First-principles data

## orthorhombic silver thiophosphate (Pmn21, No. 31)
r2SCAN results
average volume per atom: 21 Å3/atom
expt.: volume 21.32 Å³/atom (diffraction)

## rhombohedral CaGa2As2O7 (R32, No. 155), S substitutional on O (S_O) (2-fold site), 1 in every 21 substituted
r2SCAN+rVV10 results
energy of substitution: 2.6 eV

## tetragonal V5GaAl2 (I4/mmm, No. 139)
LDA results
computed band gap: 0.0 eV

## monoclinic Ti4Mo (P21/m, No. 11), (010) surface, 6.5 Å thick
PBEsol results
surface energy σ: 2.1 J/m^2